Simulation summary

MoNiSi(110) surface in F-43m, 5.9 Å film
functional: DFT (PBEsol)
density of states within about 0.2 eV of the Fermi energy: 0.843 states/eV per atom
spin polarization near the Fermi level: 44.91 %
largest atomic spin magnetic moment: 0.707 μ_B

Ta2C, (10-10) thin film, about 11 Å thick, with W for the outermost Ta
functional: DFT (PBE)
density of states within about 0.2 eV of the Fermi energy: 0.573 states/eV per atom

Al2PbGeI2 in P3m1, freestanding sheet, 2 layers
functional: PBE+D3
density of states within about 0.2 eV of the Fermi energy: 0.348 states/eV per atom

SrAs in P-62m, (10-10) surface, 7.1 Å film
functional: DFT (PBE)
remark: doubtful
density of states within about 0.2 eV of the Fermi energy: 0.392 states/eV per atom

W6Mo(110) surface in C2/m, 8.7 Å film
functional: r2SCAN+SOC
density of states within about 0.2 eV of the Fermi energy: 0.703 states/eV per atom

L12 Fe3Ge(111) surface, 8.3 Å film
functional: DFT (PBEsol)
density of states within about 0.2 eV of the Fermi energy: 0.688 states/eV per atom
spin polarization near the Fermi level: -48.94 %
largest atomic spin magnetic moment: 2.262 μ_B

Ga2BAsSb2(100) surface in Imm2, 5.9 Å film
functional: PBE+D3(BJ)
density of states within about 0.2 eV of the Fermi energy: 0.236 states/eV per atom

WC-type MoP(11-20) surface, 6.4 Å film
functional: DFT (PBE)
density of states within about 0.2 eV of the Fermi energy: 0.733 states/eV per atom

TiCd(100) surface in P4/nmm, 10.0 Å film
functional: r2SCAN meta-GGA
density of states within about 0.2 eV of the Fermi energy: 0.895 states/eV per atom

Mn3Sn(0001) surface in P63/mmc, 4.2 Å film
functional: r2SCAN meta-GGA
density of states within about 0.2 eV of the Fermi energy: 0.809 states/eV per atom
spin polarization near the Fermi level: -40.64 %
largest atomic spin magnetic moment: 3.506 μ_B

PtNiSi2(100) surface in Pmn21, 10.6 Å film
functional: DFT (PBEsol)
density of states within about 0.2 eV of the Fermi energy: 0.365 states/eV per atom

FePt in R-3m
functional: DFT (PBEsol)
density of states within about 0.2 eV of the Fermi energy: 0.749 states/eV per atom
avg. Fermi velocity vF: 4.530 10⁵ m/s
spin polarization near the Fermi level: -49.21 %
largest atomic spin magnetic moment: 2.892 μ_B
experiment: FePt (P4/mmm): ordered moment 2.8 μB (for Fe)

ZnSiCS in R3m, freestanding sheet, 5 layers
functional: PBE+D3(BJ)
density of states within about 0.2 eV of the Fermi energy: 0.221 states/eV per atom

4H-Ag in P63/mmc, (0001) surface, 7.3 Å film
functional: DFT (PBEsol)
density of states within about 0.2 eV of the Fermi energy: 0.297 states/eV per atom

Ti3CoPd2Ge3(010) surface in Amm2, 17.2 Å film
functional: WC
density of states within about 0.2 eV of the Fermi energy: 0.755 states/eV per atom

CsCl-type LiAg in Pm-3m, (110) surface, 6.7 Å film
functional: rSCAN
density of states within about 0.2 eV of the Fermi energy: 0.283 states/eV per atom